At the GGA-PBEsol level, the (010) face of orthorhombic SnGeN$_{2}$ [Ima2, No. 46] (7.7 Å film) shows an average nearest-neighbor distance of 1.914 Å, a slab thickness d between the centres of the outermost atoms of 5.908 Å and a shortest interatomic distance d$_{min}$ of 1.756 Å.
At the HSE level, tetragonal NaLi$_{2}$CuTiSe$_{4}$ [P$\bar{4}$2m, No. 111] shows a theoretical band gap of 2.6 eV.
According to GGA-PBE, a neutral Al monovacancy (VAl) (site 2 of 2) in defect chalcopyrite CdAl$_{2}$S$_{4}$ [I$\bar{4}$, No. 82] (35-atom cell) has a theoretical largest spacing between adjacent energy levels near the Fermi level of 2.474 eV and a theoretical occupied-unoccupied gap of 0.162 eV. When undoped CdAl2S4 (I-4) is measured, the band gap is 3.94 eV (single crystal, 85 K, transmittance and reflectance).
At the GGA-PBEsol level, zincblende GeC [F$\bar{4}$3m, No. 216] shows a density ρ of 5.909 g cm⁻³, an average nearest-neighbor distance of 1.977 Å, an average distance from Ge to its 4 nearest neighbors of 1.977 Å and an average distance from C to its 4 nearest neighbors of 1.977 Å.
According to r²SCAN, a neutral Te monovacancy (VTe) (next to 3 Cd and 1 Zn) in trigonal CdZnTe$_{2}$ [P3m1, No. 156] (36-atom cell, from the pure elements) (remark: doubtful) has an E$_{form}$ of 2.3 eV.
According to r²SCAN, the (11$\bar{2}$0) face of trigonal H$_{2}$Cd$_{2}$O$_{2}$BrCl [P3m1, No. 156] (7.4 Å film) has an IP of 7.4 eV.
According to HSE06@PBE, the (11$\bar{2}$0) face of rhombohedral Zn$_{2}$SSe [R3m, No. 160] (3.9 Å film) has an EA of 3.0 eV.
According to HSE06@PBE, the (110) face of chalcopyrite MgGeP$_{2}$ (8.2 Å film) has a theoretical band gap of 1.8 eV. Experiment gives bulk MgGeP2 (sphalerite, F-43m) a band gap of 2.0 eV.
At the MACE-MPA-0 (machine-learned potential) level, low quartz (SiO$_{2}$) shows a volume of 13 Å^3/atom. In experiments on it, the volume is 12.58 Å³/atom (298 K, diffraction).
According to GGA-PBEsol, a (10$\bar{1}$0) thin film of CrGeTe$_{2}$ (about 11 Å thick (on the ordered crystal's own axes), with S for the outermost Te) has a net spin moment of 1.0 μB/atom.
At the LDA level, the (100) face of orthorhombic TiSiO$_{4}$ [Cmmm, No. 65] (15.6 Å film) shows a theoretical smallest valence-to-conduction band gap at the same k-point of 0.837 eV.
At the WC level, a free-standing 2D crystal of ZrPtS$_{2}$Se$_{2}$ (remark: doubtful) shows an EA of 5.2 eV.
At the PBE+D3(BJ) level, a free-standing 2D crystal of monoclinic TaMo$_{2}$S$_{5}$Se [Cm, No. 8] (1 layer) shows an enthalpy of formation of -0.9 eV per atom.
At the PBEsol+D3 level, monoclinic SnCN$_{2}$H$_{5}$I$_{2}$Br [Pm, No. 6] shows a volume of 18 Å^3/atom.
According to LDA, tetragonal PbSiGe$_{2}$ [P$\bar{4}$m2, No. 115] has a density of states within about 0.4 eV of the Fermi energy of 0.130 states/eV per atom.
At the GFN1-xTB (tight binding) level, monoclinic Ge$_{9}$SnSi$_{2}$ [Cm, No. 8] shows a volume of 24 Å^3/atom.
At the PBE+D3(BJ) level, a free-standing 2D crystal of trigonal H$_{2}$P$_{2}$ZrO$_{6}$ [P$\bar{3}$m1, No. 164] (2 layers) shows a z$_{max}$ − z$_{min}$ of the atomic positions of 11.51 Å and a mean interlayer spacing ⟨d⟩ of 5.415 Å.
At the HSE level, neutral antisite vanadium on the Mo sublattice in trigonal MoVS$_{2}$Te$_{2}$ [P3m1, No. 156] (24-atom cell) shows a net μ$_{spin}$ per cell of 4.721 μ_B and a largest local magnetic moment (spin contribution) of 1.049 μ_B.
According to EAM (force field), monoclinic CoNiAl$_{2}$ [P2$_{1}$, No. 4] has a polycrystalline shear modulus in the Voigt-Reuss-Hill approximation of 74.97 GPa, a Young's modulus E in the Hill approximation of 196.9 GPa, a Poisson's ratio from the Hill-averaged bulk and shear moduli of 0.313, a longitudinal wave velocity of the polycrystalline aggregate of 6.732 km s⁻¹, a speed of sound (shear waves, polycrystal) of 3.510 km s⁻¹ and a Debye temperature from elastic constants of 515.0 K.
At the r²SCAN+D3(BJ) level, Cd at the In position (CdIn) (site 4 of 8) in monoclinic In$_{8}$Se$_{7}$S [Pm, No. 6] (6.25% Cd) shows a unit-cell parameter a of 6.974 Å, a b of 4.027 Å, a c lattice constant of 16.60 Å, an average nearest-neighbor distance at the 4-coordinate dopant site of 2.669 Å and a relative change in volume per atom of -0.538 %.
According to RPBE, the (11$\bar{2}$0) face of trigonal Ga$_{2}$AlN$_{3}$ [P3m1, No. 156] (6.4 Å film) (remark: doubtful: it includes the strain energy of another functional's geometry) has a surface energy of 1.7 J/m².
According to GGA-PBE, the (100) face of tetragonal CuSnO$_{2}$ [P4/nmm, No. 129] (5.7 Å film) has a work function φ of 4.7 eV.
According to PBE+D3(BJ)+SOC, the (11$\bar{2}$0) face of CuPt-ordered Ga$_{2}$PAs (4.0 Å film) has an IP of 5.4 eV.
At the GGA-PBEsol level, the (10$\bar{1}$0) face of hexagonal NaBaP [P$\bar{6}$2m, No. 189] (20.4 Å film) shows an IP of 2.4 eV.